First-principles data

crystal, space group, case, functional, remark, result, observed
Ag2VAsO6, P-1, "Ge substituting for As, 1 in 4", HSE06, -, calculated widest DOS gap near the Fermi level E_F 2.211 eV; calculated energy gap between occupied and unoccupied states 0.414 eV; net μ_spin per cell 1 Bohr magnetons; maximum local spin moment 0.211 Bohr magnetons, -
Cd₄S₅Zn, I4̄, "S-site Br (Br_S) (next to 4 Cd), 1-in-15 replacement", optPBE-vdW, -, calculated widest DOS gap near the Fermi level E_F 1.047 eV; calculated energy gap between occupied and unoccupied states 0.000 eV, -
K2PdF4, P4/mmm, -, DD-PBE0, doubtful, calculated widest DOS gap near the Fermi level E_F 6.893 eV, -
potassium cyanamide (K₂CN₂), C2/m, "K-site Sr (Sr_K), 1-in-14 replacement", HSE06, doubtful: the cell isn't fully relaxed, calculated widest DOS gap near the Fermi level E_F 3.865 eV; calculated energy gap between occupied and unoccupied states 0.000 eV, -
AsBi₃Se₃, P2₁/m, "Se-site Te (Te_Se) (site 1 of 3), 1-in-12 replacement", r2SCAN, "doubtful: the cells may differ in a second way, such as a distortion that only some of them made, so their differences needn't come from the stated change", calculated widest DOS gap near the Fermi level E_F 0.727 eV; calculated energy gap between occupied and unoccupied states 0.727 eV, -
HgS₃Zn₂, R3, "neutral Hg-site vacancy (V_Hg) (site 2 of 2), supercell of 24 atoms", HSE06, -, calculated widest DOS gap near the Fermi level E_F 1.879 eV; calculated energy gap between occupied and unoccupied states 0.000 eV, -
CdPbSe₂, P6₃mc, "Pb-site Sn (Sn_Pb), 1-in-8 replacement", r2SCAN, -, calculated widest DOS gap near the Fermi level E_F 1.285 eV; calculated energy gap between occupied and unoccupied states 1.285 eV, -
Ag₂BaSSiTe₃, P1, "Te-site Bi (Bi_Te) (site 3 of 3), doped with 8.33% bismuth", PBEsol, "doubtful: the moment doesn't fit the electron count, so bands are partly filled on this k-mesh", calculated widest DOS gap near the Fermi level E_F 0.270 eV; calculated energy gap between occupied and unoccupied states 0.000 eV, -
In3Ga4AlP8, Pm, "neutral Ga-on-In antisite (site 1 of 3), 32-atom cell", HSE06@PBE, -, calculated widest DOS gap near the Fermi level E_F 1.794 eV; calculated energy gap between occupied and unoccupied states 1.794 eV, -
thallium tetracyanoborate (TlBC₄N₄), C2/c, "C-site P (P_C), 1-in-16 replacement", PBEsol, doubtful: it relaxed to a cell whose proportions differ from the given one's by over 8%, calculated widest DOS gap near the Fermi level E_F 1.228 eV; calculated energy gap between occupied and unoccupied states 0.671 eV, -
ilmenite-type ZnSiO3, R-3, "In substituting for Si, 1 in 8", HSE06, -, calculated widest DOS gap near the Fermi level E_F 4.766 eV; calculated energy gap between occupied and unoccupied states 0.000 eV; net μ_spin per cell 1 Bohr magnetons; maximum local spin moment 0.124 Bohr magnetons, -
In2Al6As3Sb5, R3m, "Si substituting for Sb (site 5 of 5), 1 in 15", HSE06, -, calculated widest DOS gap near the Fermi level E_F 0.773 eV; calculated energy gap between occupied and unoccupied states 0.000 eV, -
CdPb₃SSe₃, -, two-dimensional crystal, HSE06, -, calculated widest DOS gap near the Fermi level E_F 1.756 eV; calculated energy gap between occupied and unoccupied states 1.756 eV, -
CsSe₃YZn, Cmcm, "Se-site Sb (Sb_Se) (4-fold site), 1-in-18 replacement", HSE06, -, calculated widest DOS gap near the Fermi level E_F 2.487 eV; calculated energy gap between occupied and unoccupied states 0.000 eV, "undoped CsSe3YZn (orthorhombic, Cmcm): optical gap 2.41 eV ((010) face)"
ordered inverse spinel zinc orthotitanate, -, "Ti-site Mo (Mo_Ti), 1-in-4 replacement", HSE06, doubtful, calculated widest DOS gap near the Fermi level E_F 1.914 eV, "undoped Zn2TiO4 (cubic inverse spinel, Fd-3m): optical gap 3.44 eV (direct Tauc plot, phase assigned within multiphase powder, diffuse reflectance Tauc plot)"
strontium orthostannate (Sr₂SnO₄), Cmce, "Sn-site W (W_Sn), 1-in-4 replacement", HSE06, -, calculated widest DOS gap near the Fermi level E_F 3.149 eV; calculated energy gap between occupied and unoccupied states 1.370 eV; net μ_spin per cell 2 Bohr magnetons; maximum local spin moment 1.481 Bohr magnetons, "undoped Sr2SnO4 (Cmce): optical gap 4.6 eV (roughly, at an unstated temperature, by optical absorption)"